Computed values

r²SCAN gives P3Sc7 (P63mc) (remark: the magnetic order is undecided) a maximum local moment m_max of 0.15 Bohr magnetons, a magnetisation μ_0M of 0.06 T and a magnitude of the spin polarization at the Fermi level of 28 %. r²SCAN predicts that GaSSc3 (Pnma) (remark: the magnetic order is undecided) has a maximum local moment m_max of 0.13 Bohr magnetons, a magnetisation μ_0M of 0.08 T and a magnitude of the spin polarization at the Fermi level of 3 %. r²SCAN gives CoGe2Sc2 (C2/m) a maximum local moment m_max of 0.98 Bohr magnetons, a magnetisation μ_0M of 0.00 T, a magnitude of the spin polarization at the Fermi level of 0.00 % and a lowest energy among non-FM spin configurations, referenced to FM of -7 meV per magnetic atom. r2SCAN+U predicts that O'3-sodium nickel dioxide (C2/m) has a maximum local moment m_max of 0.99 Bohr magnetons, a magnetisation μ_0M of 0.00 T and a lowest energy among non-FM spin configurations, referenced to FM of -4 meV per magnetic atom. In experiments on it, the ordered moment is 1 μB (monoclinic Jahn-Teller distorted layered structure, powder, for Ni, neutron diffraction). r²SCAN predicts that O6RuSr3 (P21/c) (remark: the magnetic order is undecided) has a maximum local moment m_max of 1.09 Bohr magnetons, a magnetisation μ_0M of 0.16 T, a magnitude of the spin polarization at the Fermi level of 100 % and a lowest energy among non-FM spin configurations, referenced to FM of 0.0 meV per magnetic atom. r²SCAN predicts that Al2OY6 (Fm-3m) has a maximum local moment m_max of 0.07 Bohr magnetons, a magnetisation μ_0M of 0.00 T and a magnitude of the spin polarization at the Fermi level of 0.00 %. r2SCAN+U gives MnNi18O20 (I4/mmm) a maximum local moment m_max of 2.66 Bohr magnetons, a magnetisation μ_0M of 0.10 T and a lowest energy among non-FM spin configurations, referenced to FM of -99 meV per magnetic atom. r2SCAN+rVV10 predicts that AuCrTe4 (P2/m) has a maximum local moment m_max of 3.13 Bohr magnetons, a magnetisation μ_0M of 0.00 T, a magnitude of the spin polarization at the Fermi level of 0.00 % and a lowest energy among non-FM spin configurations, referenced to FM of -53 meV per magnetic atom. r2SCAN+U predicts that BaMo2(PO4)3 (R-3c) (remark: the magnetic order is undecided) has a maximum local moment m_max of 1.47 Bohr magnetons, a magnetisation μ_0M of 0.23 T, a magnitude of the spin polarization at the Fermi level of 100 % and a lowest energy among non-FM spin configurations, referenced to FM of 3 meV per magnetic atom. r2SCAN+rVV10 gives Ga4MgMnSe8 (P-4) a maximum local moment m_max of 4.28 Bohr magnetons, a magnetisation μ_0M of 0.00 T and a lowest energy among non-FM spin configurations, referenced to FM of -6 meV per magnetic atom. HSE06 predicts that O13Ti8 (R-3) has a maximum local moment m_max of 0.65 Bohr magnetons and a magnetisation μ_0M of 0.28 T. r²SCAN predicts that CuMg3O4 (I4/mmm) (remark: the magnetic order is undecided) has a maximum local moment m_max of 0.65 Bohr magnetons, a magnetisation μ_0M of 0.16 T and a lowest energy among non-FM spin configurations, referenced to FM of 1 meV per magnetic atom. r²SCAN gives Zn2Co3O8 (P63mc) (remark: the magnetic order is undecided) a maximum local moment m_max of 0.66 Bohr magnetons, a magnetisation μ_0M of 0.27 T and a lowest energy among non-FM spin configurations, referenced to FM of 0.0 meV per magnetic atom. r²SCAN gives AlV2 (I4/mmm) (remark: the magnetic order is undecided) a maximum local moment m_max of 0.68 Bohr magnetons, a magnetisation μ_0M of 0.00 T, a magnitude of the spin polarization at the Fermi level of 0.00 % and a lowest energy among non-FM spin configurations, referenced to FM of -2 meV per magnetic atom. r²SCAN predicts that pentavanadium octasulfide (V5S8) (C2/m) has a maximum local moment m_max of 1.77 Bohr magnetons, a magnetisation μ_0M of 0.00 T and a lowest energy among non-FM spin configurations, referenced to FM of -3 meV per magnetic atom. As measured, it has an ordered moment of 1.5 μB (for V, neutron diffraction). r²SCAN predicts that Fe3Zn5 (P4/mmm) has a maximum local moment m_max of 2.83 Bohr magnetons, a magnetisation μ_0M of 0.89 T, a magnitude of the spin polarization at the Fermi level of 52 % and a lowest energy among non-FM spin configurations, referenced to FM of 5 meV per magnetic atom. r2SCAN+rVV10 gives Sc2Bi (P4/nmm) (remark: the magnetic order is undecided) a maximum local moment m_max of 0.36 Bohr magnetons, a magnetisation μ_0M of 0.07 T, a magnitude of the spin polarization at the Fermi level of 12 % and a lowest energy among non-FM spin configurations, referenced to FM of 3 meV per magnetic atom. r2SCAN+rVV10 predicts that Al2CePd5 (I4/mmm) (remark: the magnetic order is undecided) has a maximum local moment m_max of 0.77 Bohr magnetons, a magnetisation μ_0M of 0.07 T and a magnitude of the spin polarization at the Fermi level of 57 %. Experimentally, it has a saturation moment per atom of 0.25 μB (tetragonal ZrNi2Al5-type, single crystal, in a saturating field, 0.3 K, capacitive Faraday magnetometry). r²SCAN gives Co3Mg2Si (P63/mmc) a maximum local moment m_max of 1.64 Bohr magnetons, a magnetisation μ_0M of 0.00 T, a magnitude of the spin polarization at the Fermi level of 0.00 % and a lowest energy among non-FM spin configurations, referenced to FM of -17 meV per magnetic atom. r2SCAN+U predicts that Mo2O13V4 (P1) (remark: the magnetic order is undecided) has a maximum local moment m_max of 1.42 Bohr magnetons, a magnetisation μ_0M of 0.30 T and a lowest energy among non-FM spin configurations, referenced to FM of 1 meV per magnetic atom. r²SCAN gives Sc3TiO6 (R-3) (remark: the magnetic order is undecided) a maximum local moment m_max of 0.67 Bohr magnetons, a magnetisation μ_0M of 0.10 T and a lowest energy among non-FM spin configurations, referenced to FM of 0.0 meV per magnetic atom. r2SCANh predicts that rhombohedral BiFeO3 (R3c) has a maximum local moment m_max of 3.88 Bohr magnetons, a magnetisation μ_0M of 0.00 T and a lowest energy among non-FM spin configurations, referenced to FM of -219 meV per magnetic atom. Measurements on BiFeO3 (R3c) find an ordered moment of 3.9 μB (for Fe, give or take 0.2, including the spin that spreads onto neighbouring oxygen, at 5 K, by inelastic neutron scattering, on a single crystal). Measurements on BiFeO3 (R3c) find a saturation magnetisation of 0.01488 T (film, 298 K, weak ferromagnetism, maximum field 2387 kA/m). r²SCAN predicts that YMoO3 (Pnma) has a maximum local moment m_max of 1.50 Bohr magnetons, a magnetisation μ_0M of 0.00 T and a lowest energy among non-FM spin configurations, referenced to FM of -156 meV per magnetic atom. r²SCAN gives Cu4Fe5 (I4/mmm) a maximum local moment m_max of 2.92 Bohr magnetons, a magnetisation μ_0M of 1.54 T, a magnitude of the spin polarization at the Fermi level of 66 % and a lowest energy among non-FM spin configurations, referenced to FM of 50 meV per magnetic atom. r²SCAN gives Mn3O6Pa (P1) (remark: the magnetic order is undecided) a maximum local moment m_max of 4.14 Bohr magnetons and a magnetisation μ_0M of 0.57 T. r²SCAN predicts that Cu2La3 (I4/mmm) has a maximum local moment m_max of 0.15 Bohr magnetons, a magnetisation μ_0M of 0.06 T, a magnitude of the spin polarization at the Fermi level of 4 % and a lowest energy among non-FM spin configurations, referenced to FM of 13 meV per magnetic atom. r²SCAN gives InO5V2 (C2/c) a maximum local moment m_max of 1.13 Bohr magnetons, a magnetisation μ_0M of 0.39 T and a lowest energy among non-FM spin configurations, referenced to FM of 15 meV per magnetic atom. r²SCAN predicts that As4BaFe4Na (Cmmm) has a maximum local moment m_max of 2.90 Bohr magnetons, a magnetisation μ_0M of 0.00 T, a magnitude of the spin polarization at the Fermi level of 0.00 % and a lowest energy among non-FM spin configurations, referenced to FM of -250 meV per magnetic atom. r²SCAN predicts that Co8H (P-3m1) has a maximum local moment m_max of 1.98 Bohr magnetons, a magnetisation μ_0M of 1.87 T, a magnitude of the spin polarization at the Fermi level of 65 % and a lowest energy among non-FM spin configurations, referenced to FM of 141 meV per magnetic atom. r²SCAN predicts that SmTiGe (I4/mmm) (remark: 4f moments left out) has a maximum local moment m_max of 1.03 Bohr magnetons, a magnetisation μ_0M of 0.34 T and a magnitude of the spin polarization at the Fermi level of 31 %. r²SCAN predicts that TiW2 (Fmmm) (remark: the magnetic order is undecided) has a maximum local moment m_max of 0.24 Bohr magnetons, a magnetisation μ_0M of 0.00 T, a magnitude of the spin polarization at the Fermi level of 0.00 % and a lowest energy among non-FM spin configurations, referenced to FM of -4 meV per magnetic atom. r²SCAN predicts that Mn3NiP2 (Pmc21) has a maximum local moment m_max of 3.69 Bohr magnetons, a magnetisation μ_0M of 0.77 T, a magnitude of the spin polarization at the Fermi level of 65 % and a lowest energy among non-FM spin configurations, referenced to FM of -79 meV per magnetic atom.